We ran DFT-r2SCAN on ordered Na0.5Li0.5Ge (space group I-42d) (treated as non-magnetic) and found that its enthalpy of formation is -0.17 eV per atom. We ran DFT-r2SCAN on SrTcO3 (space group Cmc21) and found that its maximum atomic magnetic moment μ_max is 1.48 μB, its spontaneous magnetization is 0.00 T and its energy of the lowest non-ferromagnetic order relative to the ferromagnetic state is -274 meV per magnetic atom. Experiment gives SrTcO3 (perovskite, Pnma) an ordered moment of 1.9 μB (powder, for Tc, earlier experiment). When hcp Au (space group P63/mmc) (no spin) is calculated with r2SCAN+rVV10, the cell volume per atom is 17.2 Å³/atom. Experimentally, Au (P63/mmc) has a volume of 17.77 Å³/atom (diffraction). We ran DFT-HSE06 on Lu6CdSnO12 (space group P1) and found that its calculated smallest valence-to-conduction band separation at the same k-point is 4.70 eV, its calculated SOC-corrected band gap is 4.59 eV, its theoretical density is 8.80 g/cm^3 and its energy relative to competing phases is 11 meV/atom. When PtV2O6 (space group P42/mnm) is calculated with DFT-r2SCAN, the magnetization M is 0.00 μB per atom. We ran DFT-r2SCAN on BaGa2MoS6 (space group Pc) and found that its theoretical density is 3.70 g/cm^3, its energy relative to competing phases is 54 meV/atom and its cohesive energy (E_coh) is 4.33 eV per atom. We ran DFT-r2SCAN on YSc2Fe4Ni2Si6 (space group I4/mmm) and found that its maximum atomic magnetic moment μ_max is 2.54 μB, its spontaneous magnetization is 0.54 T, its unsigned degree of spin polarisation at E_F is 12 % and its energy of the lowest non-ferromagnetic order relative to the ferromagnetic state is 8 meV per magnetic atom. When AlB2O6Y (space group Ibam) is calculated with r2SCAN+rVV10, the theoretical density is 3.62 g/cm^3 and the cohesive energy (E_coh) is 6.93 eV per atom. When Ru2SO6 (space group P-1) is calculated with r2SCAN+rVV10 (remark: the magnetic order is undecided), the magnetization M is 0.00 μB per atom. We ran r2SCAN+U on AlBO6SiV (space group C2) and found that its enthalpy of formation is -2.84 eV per atom. When BaTiAs2 (space group P21/m) is calculated with DFT-r2SCAN, the cell volume per atom is 27.2 Å³/atom. We ran DFT-r2SCAN on Mn5Co2Al (space group P4/nmm) and found that its B_0 is 119 GPa. When ordered Mg0.25Zn0.75Ni (space group I4/mmm) is calculated with DFT-r2SCAN, the rigidity modulus is 62 GPa and the Young's modulus is 163 GPa. When Cr3Co27Pt10 (space group P-6m2) is calculated with DFT-r2SCAN, the magnetization M is 1.27 μB per atom. When MnO7SeW (space group P-3) is calculated with r2SCAN+U+rVV10, the enthalpy of formation is -1.62 eV per atom. We ran r2SCAN+rVV10 on F13InZr3 (space group R-3m) and found that its B_0 is 46 GPa.